ordered InGa0.5Al0.5O3 [P-6m2] (+0.75% uniaxial strain along [0001]) was studied in PBEsol, where its strain-induced change in total energy equals 0.362 meV per atom and its stress along the uniaxial loading direction (positive for tension) equals 1.575 GPa.

Ba2SrHf3O9 (barium strontium hafnium oxide) [Cmmm] was studied in PBEsol, where its formation energy equals -3.5 eV/atom.

As measured, F3MgNa (Pnma) has a volume of 11.15 Å³/atom (50 K, diffraction). Within PBEsol+D3, cubic perovskite F3MgNa is found to have a volume per atom of 12 Å^3/atom.

ordered Sn0.5Ge0.5O [P4/nmm] was studied in rev-vdW-DF2, where its electron effective mass equals 0.29 m0.

Within r2SCAN, Hf2ZrO6 (hafnium zirconium oxide) [Immm] (at 6 GPa) is found to have a calculated E_g of 4.1 eV.

the Rh-Al compound RhAl [P3m1] was studied in PBEsol, where its ρ_0λ within the basal plane equals 5.892 10⁻¹⁶ Ω m² and its bulk resistivity × MFP, c direction equals 20.47 10⁻¹⁶ Ω m².

Within optB88-vdW, cubic LaO3Ti (-1.2% biaxial strain in the (001) plane) is found to have a DOS within ~0.2 eV of E_F of 0.421 states/eV per atom, a strain-induced change in total energy of 3.798 meV per atom and a half-trace of the in-plane stress tensor (compression negative) of -4.313 GPa.

Within PBEsol, 2H-Si0.5Ge0.5 (+3% biaxial strain in the (0001) plane) is found to have a cell parameter a of 4.016 angstrom, a lattice parameter c of 6.382 angstrom, a ρ of 3.752 g/cm^3, an average nearest-neighbor distance ⟨d_NN⟩ of 2.419 angstrom, a minimum first-shell distance around Ge of 2.419 angstrom and a maximum distance from Ge to its first-shell neighbors of 2.444 angstrom.

N8Si3Zr3 [R3] (-4.5% biaxial strain in the (0001) plane, other dimensions held) was studied in TPSS, where its harmonic mean of the directional hole effective masses equals 1.609 m0.

CCaN2 [R-3m] (+2.4% uniaxial strain along [11-20]) was studied in HSE06@PBE, where its calculated E_g (direct) equals 5.394 eV.

Within GFN1-xTB (tight binding), ordered AlP0.375As0.625 [P2] (remark: without LO-TO splitting) is found to have a highest Γ-point phonon frequency of 405 cm⁻¹.

Experiment gives F6KRb2V (Fm-3m) a volume of 17.36 Å³/atom (diffraction). elpasolite F6KRb2V was studied in PBE, where its volume per atom equals 18 Å^3/atom.

GeMgN2 [R-3m] (-1% biaxial strain in the (0001) plane) was studied in vdW-DF-C09, where its softest optical mode frequency at q = 0 (negative if unstable) equals 224.0 cm⁻¹.

AlGa2N3 (aluminum gallium nitride) [Imm2] was studied in PBEsol, where its ρ equals 5.211 g/cm^3, its average nearest-neighbor distance ⟨d_NN⟩ equals 1.909 angstrom, its cell parameter a equals 3.154 angstrom, its cell length b equals 9.459 angstrom, its lattice parameter c equals 4.453 angstrom and its ⟨d⟩ from the Al site to its 4 NNs equals 1.893 angstrom.

Within vdW-DF2, Zn3CdSnSiO8 [R3m] is found to have a volume per atom of 12 Å^3/atom.

In the lab, BN (P63/mmc) shows a volume of 9.04 Å³/atom (diffraction). h-BN [P63/mmc] was studied in LDA, where its volume per atom equals 9 Å^3/atom.